First-principles data

When Ti2WPt3 (P3m1) is calculated with DFT (PBEsol) (remark: doubtful: the average over energy may be far from the value at the Fermi level itself, and can even change the other way), the density of states within about 0.2 eV of the Fermi energy is 1.102 states/eV per atom.

We ran TM on 1T-titanium diselenide (P-3m1) and found that its density of states within about 0.2 eV of the Fermi energy is 0.274 states/eV per atom and its average Fermi velocity is 3.324 10⁵ m/s.

We ran DFT (r2SCAN) on La2YBiSb (Pmc21) and found that its density of states within about 0.2 eV of the Fermi energy is 1.007 states/eV per atom.

We ran DFT (r2SCAN) on TiIr2 (Cmcm) and found that its density of states within about 0.2 eV of the Fermi energy is 0.931 states/eV per atom.

We ran AM05 on MgTi3Ir4 (R-3m) and found that its density of states within about 0.2 eV of the Fermi energy is 1.188 states/eV per atom.

When TiSnPtSe6 (P3m1) ([1-100] axis strained uniaxially by +2%) is calculated with vdW-DF3-opt1, the density of states within about 0.2 eV of the Fermi energy is 0.233 states/eV per atom.

When niobium tetrafluoride (I4/mmm) (ε_biax = +3% in the (001) plane, all other strains zero) is calculated with vdW-DF3-opt1, the density of states within about 0.2 eV of the Fermi energy is 0.583 states/eV per atom, the strain energy is 19.82 meV/atom and the average in-plane stress (tensile positive) is 7.838 GPa.

We ran optB86b-vdW on Nb3Ru4In (R-3m) and found that its density of states within about 0.2 eV of the Fermi energy is 1.055 states/eV per atom.

When Au2CuIn4 (C2/m) (at 1 GPa) is calculated with DFT (r2SCAN), the density of states within about 0.2 eV of the Fermi energy is 0.358 states/eV per atom.

We ran DFT (r2SCAN) on Zr3TaSn2 (P-3m1) and found that its density of states within about 0.2 eV of the Fermi energy is 0.569 states/eV per atom, its Voigt–Reuss–Hill shear modulus is 40.64 GPa, its Young's modulus E in the Hill approximation is 110.1 GPa, its elastic tensor component C11 is 191.2 GPa, its elastic tensor component C12 is 104.7 GPa and its elastic tensor component C13 is 81.43 GPa.

We ran MS-PBEl on ZrV2SiC4 (P3m1) (in the ZrMo2SiC4 lattice) and found that its density of states within about 0.2 eV of the Fermi energy is 0.296 states/eV per atom, its spin polarisation near the Fermi level is 78.09 % and its maximum site-projected spin moment is 1.085 μB.

When PbZn4SSe4 (R3m) is calculated with hybrid DFT (HSE06), the density of states within about 0.2 eV of the Fermi energy is 0.045 states/eV per atom.

We ran hybrid DFT (HSE06) on MnAu6Ag2 (C2/m) ((100) plane strained biaxially by -2.4%) and found that its density of states within about 0.2 eV of the Fermi energy is 0.231 states/eV per atom and its maximum site-projected spin moment is 4.544 μB.

We ran OFR2 on CuGeBiSe (R3m) and found that its density of states within about 0.2 eV of the Fermi energy is 0.123 states/eV per atom.

When W5RuNi2 (P-4m2) is calculated with DFT (r2SCAN), the density of states within about 0.2 eV of the Fermi energy is 0.791 states/eV per atom.

When VPt3Zn2 (P4/mmm) is calculated with r2SCAN-L, the density of states within about 0.2 eV of the Fermi energy is 0.546 states/eV per atom.

When Zr2NiSi2 (Immm) is calculated with MS1, the density of states within about 0.2 eV of the Fermi energy is 0.648 states/eV per atom.

When ordered W1.5Mo0.5Si (Fmm2) is calculated with BEEF-vdW, the density of states within about 0.2 eV of the Fermi energy is 0.646 states/eV per atom.

When IrPtGe2Si2 (R-3m) (in the IrNiGe2Si2 lattice) is calculated with r2SCAN-L, the density of states within about 0.2 eV of the Fermi energy is 0.199 states/eV per atom.

We ran AM05 on MgGa2Te4 (I422) and found that its density of states within about 0.2 eV of the Fermi energy is 0.087 states/eV per atom.

When HfNbGaC (Pm) (in the TaNbGaC lattice) is calculated with MVS, the density of states within about 0.2 eV of the Fermi energy is 0.351 states/eV per atom.

When silicon carbide (P-4m2) is calculated with DFT (r2SCAN), the density of states within about 0.2 eV of the Fermi energy is 0.220 states/eV per atom.

We ran DFT (r2SCAN) on Y3RhAgPdGa3 (P-6) ([11-20] axis strained uniaxially by +1.5%) and found that its density of states within about 0.2 eV of the Fermi energy is 0.742 states/eV per atom, its strain energy is 0.924 meV/atom and its applied uniaxial stress (σ > 0 for tension) is 0.926 GPa.

We ran WC on Sc4CoZnAlGa (R3m) and found that its density of states within about 0.2 eV of the Fermi energy is 0.557 states/eV per atom, its spin polarisation near the Fermi level is 7.79 % and its maximum site-projected spin moment is 1.091 μB.

When MnCoGe (P63/mmc) ([11-20] axis strained uniaxially by -2.25%) is calculated with DFT-LDA, the density of states within about 0.2 eV of the Fermi energy is 0.740 states/eV per atom, the spin polarisation near the Fermi level is -10.72 % and the maximum site-projected spin moment is 2.819 μB. In experiments on MnCoGe (hexagonal Ni2In-type, P63/mmc), the ordered moment is 2.4 μB (for Mn, NMR).

We ran r2SCAN+rVV10 on ordered Ta0.75Nb0.25 (Cmcm) and found that its density of states within about 0.2 eV of the Fermi energy is 1.249 states/eV per atom.

We ran rev-vdW-DF2 on CaLaRu4Ge4 (P4/mmm) and found that its density of states within about 0.2 eV of the Fermi energy is 0.515 states/eV per atom.

When Tl2CuCl2Br2 (I4/mmm) (ε_biax = +2% in the (110) plane, all other strains zero) is calculated with DFT (PBEsol), the density of states within about 0.2 eV of the Fermi energy is 0.486 states/eV per atom, the strain energy is 3.810 meV/atom and the average in-plane stress (tensile positive) is 1.154 GPa.

We ran AM05 on RuCo3GeSi3 (R3) (-3% biaxial strain in the (0001) plane, other dimensions held) and found that its density of states within about 0.2 eV of the Fermi energy is 0.731 states/eV per atom.

We ran GFN1-xTB (tight binding) on ordered Ge0.5Si3.5C (Imm2) (in the SnSi7C2 lattice) (remark: doubtful: it relaxed to a cell whose proportions differ from the given one's by over 8%) and found that its density of states within about 0.2 eV of the Fermi energy is 0.289 states/eV per atom.

We ran WC on PtZn7Ni (Fmm2) and found that its density of states within about 0.2 eV of the Fermi energy is 0.313 states/eV per atom.

We ran DFT (PBEsol) on Co4Al3Si (P4/mmm) (at 10 GPa) and found that its density of states within about 0.2 eV of the Fermi energy is 0.515 states/eV per atom, its spin polarisation near the Fermi level is 17.34 % and its maximum site-projected spin moment is 0.420 μB.